RuInS4 (P2_1/c) by MACE-MPA-0 (machine-learned potential) => isotropic shear modulus μ (Hill approximation) 41.62 GPa, polycrystalline Young's modulus (Hill) 109.5 GPa, Poisson's ratio (Hill) 0.315, longitudinal wave velocity of the polycrystalline aggregate 5.472 km/s, speed of sound (shear waves, polycrystal) 2.843 km/s, θD from elastic constants 358.2 K
PbTi4O9 (C2) by DFT (PBEsol) => min. optical phonon freq. at Γ (imag. as negative) 52.33 cm⁻¹, average electronic part of the relative permittivity 5.451, polarization-averaged long-wavelength refractive index 2.335
Ge2Sb2Se5 (P-3m1), P-3m1 order with 14% unlike pairs by rev-vdW-DF2 => average volume per atom 25 Å^3/atom
Sn4Zn2Se5Te (P3m1), on the lattice of Hg4Zn2Se5Te by DFT-LDA => electronic DOS in a window of about ±0.4 eV centered on the Fermi energy 0.243 states/eV per atom
BaYZn2Ga2 (P-3m1) by optB88-vdW => electronic DOS in a window of about ±0.2 eV centered on the Fermi energy 0.442 states/eV per atom
Ru3PtGa4 (R-3m) by DFT-LDA (remark: doubtful: it includes the strain energy of another functional's geometry) => E_form -0.4 eV per atom
TaPt3 (Pm-3m) by MS2 => average volume per atom 15 Å^3/atom [expt.: TaPt3 (Pmmn): volume = 15.39 Å³/atom (diffraction)]
Hf3Pd2Pb3 (P-62m) by PET-MAD-S 1.6 (machine-learned potential) => bulk modulus 104 GPa
ScZr2Au3Al3 (Amm2), +1% biaxial strain in the (001) plane by r2SCAN meta-GGA => largest Zr–ligand distance in the first coordination shell 3.564 angstrom, out-of-plane strain normal to (001) -0.926 %
Y3IrCuNiAl3 (P-62m) by SevenNet-0 (machine-learned potential) => average volume per atom 19 Å^3/atom
CI5NS2 (P-1) by PET-MAD-S 1.6+D3(BJ) (machine-learned potential) (remark: doubtful: it relaxed to a cell whose proportions differ from the given one's by over 8%) => min. optical phonon freq. at Γ (imag. as negative) 15.87 cm⁻¹
PbAg2SnS4 (I222) by r2SCAN meta-GGA => average volume per atom 24 Å^3/atom
lutetium orthoniobate (I4_1/a), on the lattice of LuBiO4 by DFT (PBEsol) => mh* (harmonic average over directions) 2.163 m0
C6H12N2S4 (P-1) by r²SCAN+D3(BJ) (remark: doubtful) => effective mass of electrons 0.64 m0
SrScNi2Ga2 (P-3m1), on the lattice of SrScPt2Ga2 by optB88-vdW (remark: doubtful: a control may not isolate what it is meant to, or may not be quite as described) => electronic DOS in a window of about ±0.2 eV centered on the Fermi energy 0.742 states/eV per atom
Cs2H2Te (C2/c), +2% biaxial strain in the (010) plane, other dimensions held by DD-r²SCANH => computed electronic band gap 4.6 eV
Ir2PtNi (Cmcm) by WC (remark: doubtful: it includes the strain energy of another functional's geometry) => energy difference ΔE with respect to the I-4m2 phase 88.78 meV/atom
wurtzite cadmium(II) selenide by DFT-LDA => θD from elastic constants 180.4 K [expt.: Debye temperature = 181.7 K (at 0 K)]
Ca3RhCu (P21/m) by optPBE-vdW (remark: doubtful) => electronic DOS in a window of about ±0.2 eV centered on the Fermi energy 0.384 states/eV per atom
Os2Rh5Cu (I4/mmm) by r2SCAN meta-GGA => electronic DOS in a window of about ±0.4 eV centered on the Fermi energy 1.223 states/eV per atom
GaIn3AlN5 (R3m), on the lattice of ScIn3AlN5 by HSE06 hybrid DFT => computed electronic band gap 1.0 eV
BaPd2Si (P6_3/mmc), on the lattice of BaCu2Si by r2SCAN meta-GGA => electronic DOS in a window of about ±0.2 eV centered on the Fermi energy 0.560 states/eV per atom
SrBiFeNbO6 (R3) by DFT (PBEsol) => E_form -2.1 eV per atom
NaAuF4 (P4/mmm) by SevenNet-0 (machine-learned potential) => min. optical phonon freq. at Γ (imag. as negative) -112.8 cm⁻¹
Ag3BiO4 (Amm2) by mBEEF (remark: doubtful: it includes the strain energy of another functional's geometry) => energy relative to the ordered I-42m structure 45.48 meV/atom
Tl4SiC4 (P6_3mc) by DFT (PBEsol) => bulk modulus 85 GPa
CsAgS3 (C2/c), -1% biaxial strain in the (001) plane by HSE06 hybrid DFT => effective mass of electrons 0.53 m0
Ir2Rh3Ag (P3m1), +0.75% uniaxial strain along [0001] by SCAN+rVV10 (remark: doubtful: the cell isn't fully relaxed) => electronic DOS in a window of about ±0.2 eV centered on the Fermi energy 1.092 states/eV per atom, E(ε) − E(0) 0.738 meV/atom, σ_uniaxial (tensile > 0) 2.196 GPa
NbRh2 (Fd-3m), on the lattice of NbCo2 by HSE06 hybrid DFT => bulk modulus 641 GPa
YPd2Al (P6_3/mmc) by DFT (PBEsol) => c33 162.1 GPa, c44 40.25 GPa, Poisson's ratio (Hill) 0.340, longitudinal wave velocity of the polycrystalline aggregate 4.798 km/s, speed of sound (shear waves, polycrystal) 2.363 km/s, θD from elastic constants 300.0 K
BaVAsO6 (P-31c) by HSE06 hybrid DFT => E_form -2.2 eV per atom
SrNi2Ga2 (Fddd) by HSE06 hybrid DFT => E_form -0.4 eV per atom